First-principles data

crystal	symmetry	system	observed	functional	remark	volume [Å³ per atom]
NiSi	P6_3/mmc	started as NiAs type	NiSi (Pnma): volume 12.09 Å³/atom (diffraction)	PET-OMat-S (machine-learned potential)	-	13
RuSTe	Cm	+2% biaxial strain in the (001) plane	-	PBEsol	-	20
ordered CdS0.125Se0.5Te0.375	P3m1	-	-	PET-OMAD-S (machine-learned potential)	-	30
calcite-type InBO3	R-3c	-0.5% biaxial strain in the (0001) plane	unstrained InBO3 (R-3c): volume 10.36 Å³/atom (296 K, diffraction)	PBEsol	-	10
Ta3VO10	Pm	at 10 GPa	-	revPBE+D3(BJ)-ATM	-	13
TiCrC2	R-3m	+0.8% biaxial strain in the (0001) plane	-	PET-MAD-S 1.6 (machine-learned potential)	-	9
ordered Zr0.5Ti0.5Si2	Amm2	at 4 GPa	-	PBEsol	-	15
defect chalcopyrite HgAl2S4	-	at 2 GPa	HgAl2S4 (I-4) at ambient pressure: volume 22.07 Å³/atom (diffraction)	PBEsol	-	21
Cs2MnSnTe4	Fddd	+1.2% uniaxial strain along [010]	unstrained Cs2MnSnTe4 (Fddd): volume 41.67 Å³/atom (diffraction)	BLYP	-	47
fluorite TiO2	Fm-3m	-	TiO2 (P42/mnm): volume 10.41 Å³/atom (diffraction)	r2SCAN	-	9
LaLi2	P6/mmm	-	-	PBE	-	27
tyrrellite (CuCo2Se4)	-	-	-	LDA	-	17
CdSnF6	R-3	+1.5% biaxial strain in the (0001) plane	unstrained CdSnF6 (R-3): volume 15.06 Å³/atom (diffraction)	LDA	doubtful: it relaxed to a cell whose proportions differ from the given one's by over 8%	13
Li2AuCuCd4	R3m	-	-	PBEsol	-	17
ordered Ba0.5Sr0.5Hf0.5Ti0.5O3	Pmmm	-1% uniaxial strain along [001]	-	PBEsol	-	13
Sb4SSe2Te3	Cm	+1% biaxial strain in the (001) plane	-	PET-OMAD-S+D3(BJ) (machine-learned potential)	-	27
MnFeNi6	P4/mmm	-	-	MEAM (force field)	-	11
TiVO4	I-4m2	-	-	CHGNet 0.3.0 (machine-learned potential)	-	12
ordered Zn0.5Cd0.5O	P4/mmm	at 12 GPa	-	PBEsol	-	11
CoNbO2S2	Pm	at 8 GPa	-	PBEsol	-	12
ordered Sn0.5Si0.25Ge0.25O2	Pmmm	-	-	r2SCAN	-	10
SbTe4	P4/mcc	+1.6% biaxial strain in the (001) plane	-	PET-OMat-S (machine-learned potential)	-	35
SrSnBr4	P4/nmm	-	-	rev-vdW-DF2	-	31
SnF2	Fm-3m	-	SnF2 (P212121): volume 18.11 Å³/atom (diffraction)	LDA	-	16